Calculated properties

GGA-PBEsol gives monoclinic HfSn₃O₈ (P2/m, No. 10) a shortest Hf–X distance (X in the first shell) of 2.070 angstrom and a longest Hf–neighbour distance in the first coordination sphere of 2.079 angstrom. GGA-PBEsol gives murashkoite (FeP) (under biaxial strain of +1% in the (001) plane) (remark: not the ground state) a unit-cell parameter a of 5.147 angstrom, a unit cell dimension b of 3.037 angstrom, a unit-cell parameter c of 5.659 angstrom, a density of 6.519 g/cm3, an avg. NN distance r_NN of 2.208 angstrom and a shortest Fe–X distance (X in the first shell) of 2.208 angstrom. In experiments on FeP (Pnma), a = 5.099, b = 3.251, c = 5.695 Å (diffraction, on the paper's own axes). In experiments on unstrained FeP (MnP type, Pnma), the density is 6.07 g/cm³ (298 K). GGA-PBEsol predicts that orthorhombic Ta₃SbSe₁₆I₂ (F222, No. 22) has a volume per atom of 27.2 Å3/atom. GGA-PBE predicts that tetragonal ordered In₀.₆₂₅Ga₀.₃₇₅N (P-4, No. 81) (remark: doubtful: the gap is so narrow that the bands may be inverted) has a directionally averaged hole effective mass (harmonic mean) of 0.075 m₀. PET-MAD-S 1.6 (machine-learned potential) gives monoclinic Zr₂Nb₂Si₃Ge (Pm, No. 6) (remark: without LO-TO splitting) a highest-frequency Γ mode without LO–TO splitting of 427 cm-1. PET-OMAD-S (machine-learned potential) predicts that rhombohedral Hf₂Zr₂Ti₃N₇ (R3m, No. 160) has a volume per atom of 10.6 Å3/atom. PET-OMAD-S (machine-learned potential) predicts that hexagonal Ga₃NO₃ (P6₃/m, No. 176) (under biaxial strain of +0.5% in the (0001) plane) has a strain energy E_s of 0.521 meV/atom and a mean in-plane stress σ_∥ (positive = tensile) of 1.297 GPa. GGA-PBEsol gives cubic Ru₂FePb (Fm-3m, No. 225) a calculated band gap E_g of 0.00 eV.